| Crystal | Space group | Case | Functional | Remark | Result | lab value |
|---|---|---|---|---|---|---|
| BaSrTe2 | No. 160 | - | PET-MAD-S 1.6 (machine-learned potential) | - | modulus of rigidity (Hill average) 17.35 GPa; Young's modulus (Voigt–Reuss–Hill average) 44.16 GPa; elastic stiffness constant C11 49.99 GPa; elastic stiffness constant C12 21.47 GPa; elastic stiffness constant C13 20.98 GPa; elastic stiffness constant C33 66.84 GPa | - |
| GeNbTi | No. 139 | - | r2SCAN | - | density of states within about 0.2 eV of the Fermi energy 0.582 states/eV per atom; Drude plasma energy ħω_p averaged over directions 3.841 eV; in-plane Drude plasma frequency 4.352 eV; free-carrier plasma energy in the c direction 2.525 eV; orientation-averaged ρλ product 14.45 10⁻¹⁶ Ω m²; ρ0λ within the basal plane 11.27 10⁻¹⁶ Ω m² | - |
| Pd9Cd2In | P-3m1 | - | LDA | - | density of states within about 0.4 eV of the Fermi energy 0.874 states/eV per atom | - |
| BaHMgP | No. 186 | -1% biaxial strain in the (0001) plane | HSE06 | - | calculated bandgap energy 1.84 eV | - |
| manganese | No. 166 | +1% biaxial strain in the (0001) plane | r2SCAN | without LO-TO splitting | highest-frequency Γ mode without LO–TO splitting 288 cm-1 | - |
| BiInSn | No. 216 | - | LDA | without LO-TO splitting | highest-frequency Γ mode without LO–TO splitting 96 cm-1 | - |
| CF3Hf4 | No. 221 | - | HSE06 | - | calculated bandgap energy 0.00 eV | - |
| LuCoPO | P4/nmm | +1.5% biaxial strain in the (001) plane, other dimensions held | PBEsol | - | density of states within about 0.2 eV of the Fermi energy 0.301 states/eV per atom; degree of spin polarisation around EF 16.57 %; highest spin magnetic moment among all atomic sites 0.466 Bohr magnetons; ΔE vs. the undeformed cell 6.113 meV/atom; average in-plane stress (tensile positive) 4.742 GPa | - |
| GeLi2PbS4 | No. 121 | +1.2% uniaxial strain along [001] | r2SCAN | without LO-TO splitting | highest-frequency Γ mode without LO–TO splitting 390 cm-1 | - |
| AlB2-type MnB2 | P6/mmm | +0.75% uniaxial strain along [1-100] | MS2 | - | density of states within about 0.4 eV of the Fermi energy 0.179 states/eV per atom; highest spin magnetic moment among all atomic sites 2.807 Bohr magnetons | unstrained MnB2 (P6/mmm): ordered moment 2.6 μB (powder, for Mn, neutron diffraction) |
| CdLaYAl | F-43m | - | PET-MAD-S 1.6 (machine-learned potential) | - | polycrystalline longitudinal sound velocity 4.027 km s⁻¹; speed of sound (shear waves, polycrystal) 2.174 km s⁻¹; ΘD (elastic) 241.2 K | - |
| BiI6In2Na | No. 146 | - | PBEsol | - | E_form -0.75 eV atom⁻¹ | - |
| Ni3Sn4 | No. 12 | - | r2SCAN | - | wavenumber of the lowest-lying optical phonon at the Brillouin zone centre (negative if imaginary) 96.77 cm-1 | - |
| Cu4RhW | No. 216 | - | PET-OMAD-S (machine-learned potential) | - | wavenumber of the lowest-lying optical phonon at the Brillouin zone centre (negative if imaginary) 89.51 cm-1 | - |
| As3In5P2 | No. 8 | - | r²SCAN0 | - | cell volume per atom 26.8 Å³ per atom | - |
| OSeZr | No. 129 | - | PBEsol | without LO-TO splitting | highest-frequency Γ mode without LO–TO splitting 526 cm-1 | - |
| CrNa2S4Ti | No. 10 | - | PBEsol | doubtful | E_form -1.18 eV atom⁻¹ | - |
| RhW3 | No. 225 | - | HSE06 | - | bulk modulus 308 GPa | - |
| rutile ruthenium dioxide | - | - | PBEsol | - | c-axis resistivity–mean free path product 11.06 10⁻¹⁶ Ω m² | - |
| CsKNa2Te2 | P4mm | -1.2% biaxial strain in the (110) plane | PBEsol+SOC | - | calculated Eg (direct) 1.663 eV | - |
| CdK2O4Sn | No. 82 | - | r²SCAN+D3(BJ)-ATM | - | orientationally averaged effective hole mass (harmonic average) 1.638 mₑ | - |
| Cu2O4Sr | No. 53 | on the lattice of CaCu2O4 | TASK | - | calculated Eg (direct) 1.142 eV | - |
| CdCo2NNi | No. 123 | - | LDA | doubtful: it includes the strain energy of another functional's geometry | E_form -0.14 eV atom⁻¹ | - |
| BaBr2Sr | No. 166 | - | HSE06 | - | calculated bandgap energy 0.00 eV | - |
| AlGaMgSSeTe2 | No. 1 | +1% biaxial strain in the (010) plane | PBEsol | - | εs 10.1 | - |
| LiZrRuP | F-43m | - | vdW-DF-cx | - | E_form -0.66 eV atom⁻¹ | - |
| Na2ScSe4Y | No. 10 | - | HSE06 | doubtful | average electron effective mass 0.58 mₑ | - |
| Al2SSe3Tl2 | No. 156 | -2% biaxial strain in the (0001) plane | r2SCAN | - | ΔE vs. the undeformed cell 7.457 meV/atom; average in-plane stress (tensile positive) -2.681 GPa | - |
| Fe2AlGe | P4/mmm | - | r2SCAN | - | E_form 0.03 eV atom⁻¹ | - |
| BCoMg | No. 129 | - | r2SCAN | - | calculated bandgap energy 0.00 eV | - |
| Au2Cd3Ir | No. 123 | - | MACE-MPA-0 (machine-learned potential) | doubtful: it relaxed to a cell whose proportions differ from the given one's by over 8%; without LO-TO splitting | highest-frequency Γ mode without LO–TO splitting 149 cm-1 | - |
| Al5P3AsSb | R3m | - | r2SCAN | - | average electron effective mass 0.34 mₑ | - |